DFT results

HSE06 run on Cu2GeS3 [Imm2] finished: calculated bandgap energy = 0.75 eV [expt.: Cu2GeS3 (Cc): band gap 1.59 eV (exciton photoluminescence)]
HSE06 run on InGa2Te3 (indium gallium telluride) [C2/m] finished: calculated bandgap energy = 1.63 eV
r2SCAN run on Cu3POSe3 [Cm] finished: calculated bandgap energy = 0.49 eV
r2SCAN run on Sr6Mn2TiGe3O18 [P-3m1] finished: highest magnetic moment on any atom = 2.42 Bohr magnetons, magnetisation μ0M = 0.00 T, energetic preference for ferromagnetism over the lowest-lying alternative ordering = -18 meV per magnetic atom